compound	space group	system	theory	remark	result	observed
hexagonal tungstia	P6/mmm	Pt_{W} defect, doped with 16.7% platinum	CAM-B3LYP	doubtful: the run may have ended in a false, metastable or unconverged electronic or spin state	calculated maximum gap around the Fermi energy 0.819 eV; calculated highest occupied to lowest unoccupied eigenvalue gap 0.000 eV; highest spin moment of any atom 0.670 μB	WO3 (hexagonal, P6/mmm): band gap 2.74 eV (nanostructure, UV-vis diffuse reflectance)
Mg2Sn5	P4/mbm	-	r2SCAN+D3(BJ)-ATM	doubtful: it includes the strain energy of another functional's geometry	ΔEf -0.01 eV per atom	-